| Compound | Space group | System | experiment | Functional | Result |
|---|---|---|---|---|---|
| Pb2HfTiO6 | R3 | - | - | r2SCAN with independent particles and HSE06's gap, at long wavelengths | long-wave birefringence by independent particles 0.075; long-wave refractive index by independent particles 1.99 |
| Ti5C4H | P3m1 | - | - | isotropic Eliashberg theory in r2SCAN | superconducting temperature by isotropic Eliashberg theory in r2SCAN, with any correction for spin-orbit coupling 0.0 K |
| WSi2N4 | R3m | - | - | r2SCAN meta-GGA | density 6.62 g/cm³; energy above competing phases -72 meV/atom; cohesive energy 6.32 eV/atom |
| Sr4YN3 | R-3m | - | - | r2SCAN meta-GGA | formation energy -0.95 eV per atom |
| K2NaSb | F-43m | - | - | r2SCAN+rVV10 | density 2.86 g/cm³; energy above competing phases 24 meV/atom; cohesive energy 2.00 eV/atom |
| t-HfO2 | - | - | HfO2 (phase not stated): band gap 5.68 eV, smallest direct gap 5.9 eV | QSGW with the vertex | band gap by QSGW with the vertex 7.29 eV; least direct gap by QSGW with the vertex 7.37 eV |
| KFeS2 | C2/m | - | KFeS2 (phase not stated): ordered moment 2.37 μB (single crystal, for Fe, 77 K, neutron diffraction) | r2SCAN meta-GGA | largest atomic moment 3.24 μB; magnetisation 0.00 T; lead of parallel spins over the best other order -560 meV per magnetic atom |
| Be8GeSi2As2Se7 | P-4m2 | temperature: 300 | - | Boltzmann equation in r2SCAN | mean lattice thermal conductivity in r2SCAN at 300 K 62.8 W/(m K); lattice thermal conductivity in its worst direction at 300 K by the Boltzmann equation in r2SCAN 39.70 W/(m K); ratio of the best direction's lattice thermal conductivity to the worst's at 300 K by the Boltzmann equation in r2SCAN 1.87; mean width of the phonons, as a share of their frequency, at 300 K by the Boltzmann equation in r2SCAN 0.24 %; share of the lattice thermal conductivity that is tunnelling between modes at 300 K by the Boltzmann equation in r2SCAN 0.50 % |
| layered perovskite Sr2RuO4 | - | - | shear modulus 66.8 GPa (a Voigt average, at room temperature, from the elastic constants, on a single crystal) | r2SCAN meta-GGA | shear modulus 78 GPa; Young's modulus 199 GPa |
| ScPt2Be3 | P6/mmm | - | - | linear response in LDA | largest Stoner factor 0.44 |
| PtTeSe | P3m1 | spin-orbit: if heavy | - | the bands' velocities (r2SCAN, with PBEsol's spin-orbit correction) | plasma energy in r2SCAN, with any correction for spin-orbit coupling 2.48 eV |
| Cr3Tc2C4 | R3m | (10-11) facet, non-spin-polarized | - | r2SCAN meta-GGA | surface energy 3.19 J/m² |